Simulation summary

Q: What does PBE give for the (0001) surface plane of yttrium(III) oxide (R-3c) (thickness t = 7.6 Å)?
A: The ionization potential (IP) is 3.95 eV.

Q: What does MACE-MPA-0 (machine-learned potential) give for lithium metaplumbate (C2/c)?
A: The E_f is -1.58 eV/atom.

Q: What does PBE+D3(BJ) give for In2Ga2TeS3 (R3m)?
A: The ω_max(Γ) of the simulation cell is 294.5 cm⁻¹.

Q: What does PET-OMat-S (machine-learned potential) give for a Bi atom occupying a Ge lattice site in ordered Ge1.5Si1.5N4 (P-6) (1 in every 6 substituted)?
A: The energy of substitution is 4.96 eV.

Q: What does LDA give for TiMo3N4 (P-3m1)?
A: The E_f is -1.14 eV/atom.

Q: What does rev-vdW-DF2 give for a Bi atom occupying a Se lattice site (site 3 of 3) in ordered GeS0.25Se0.75 (Pm) (x_Bi = 8.33%)?
A: The unit-cell parameter a is 4.394 Å, the length of lattice vector b is 3.843 Å, the c is 10.98 Å, the average distance from the dopant site to its 3 nearest neighbors is 2.826 Å and the per-atom volume change ΔV/V0 is 1.484 %.

Q: What does PET-OMat-S (machine-learned potential) give for the (11-20) surface of MnFeSe2 (P-3m1) (7.6 Å film)?
A: The E_surf is 0.44 J m-2.

Task: estimate the PBE result for a Fe atom occupying an Al lattice site in aluminium diboride (P6/mmm) (1 in every 8 substituted) (remark: doubtful: it includes the strain energy of another functional's geometry).
Answer: energy of substitution -0.14 eV

Q: What does PBEsol give for the (110) surface plane of Li2RhGa (F-43m) (thickness t = 4.2 Å)?
A: The N(E) within ~0.2 eV of EF is 0.447 states/eV per atom.

Task: estimate the PBE result for a Ga atom occupying an Al lattice site (next to 6 Al and 8 Ru) in Ru2Al3 (I4/mmm) (1 in every 15 substituted).
Answer: energy of substitution 0.69 eV

Q: What does HSE06 give for a neutral vacancy on the N sublattice (site 1 of 8) in GeSi2N4 (Pm) (simulation box of 28 atoms)?
A: The calculated largest gap near EF is 1.192 eV, the calculated highest occupied to lowest unoccupied eigenvalue gap is 0.569 eV, the cell spin magnetic moment is 0.997 μB and the largest on-site spin moment is 0.190 μB.

Task: estimate the PBE result for the (001) surface of anatase HfO2 (I41/amd) (10.6 Å film).
Answer: E_surf 1.22 J m-2

As measured, CuInO2 (R-3m) has a volume of 13.60 Å³/atom (diffraction).
Task: estimate the r2SCAN result for delafossite copper indium oxide (R-3m).
Answer: mean atomic volume 13.7 Å³ per atom

Task: estimate the PBE+D3(BJ) result for a 2D sheet of silver(I) nitrite (Imm2) (1 ML).
Answer: mean nearest-neighbour distance 1.474 Å, geometric thickness (center to center of the outermost atoms) 2.146 Å, unit-cell parameter a 3.207 Å and length of lattice vector b 4.921 Å

Q: What does PBEsol give for the (11-20) surface plane of layered alpha-lithium metaaluminate (thickness t = 8.4 Å)?
A: The ionization potential (IP) is 5.87 eV.

Q: What does rev-vdW-DF2 give for ordered PtGe0.5Si0.5 (Pmc2_1)?
A: The N(E) within ~0.2 eV of EF is 0.246 states/eV per atom.